Simulation summary

At the AM05 level, Y2Cl3 [C2/m] (biaxially strained by +3.6% in the (001) plane) shows a calculated band gap of 0.69 eV. Measurements on Y2Cl3 (C2/m) find an optical gap of 1.14 eV (at room temperature, from optical reflectance, on a pressed powder).
At the MACE-MPA-0 (machine-learned potential) level, Ga3AlN3Sb [P3m1] shows a bulk modulus of 72 GPa.
According to r2SCAN, Ba3CaCr4O12 [P1] has a net magnetic moment of 0.40 μB per atom.
At the rev-vdW-DF2 level, a sheet of PtPdS4 (-1.5% biaxial strain in its plane) shows an energy relative to the unstrained cell of 5.498 meV/atom and a mean in-plane stress, positive in tension of -1.625 N/m.
At the LDA level, Hg2AsBr [R3m] (on the lattice of Hg2AsCl) shows a calculated band gap of 0.00 eV.
According to PBEsol, NaLaRu2O6 [P4/mmm] (lattice parameters set to NaLaSn2O6 values) (remark: doubtful) has a largest spin moment on one atom of 1.174 μB.
According to PBE, a nanosheet of WMoS4 (remark: doubtful) has a hole mass (harmonic mean over directions) of 0.485 m_e.
According to RPBE, Nb4C3N [Pm-3m] has a volume of 11.5 Å³ per atom.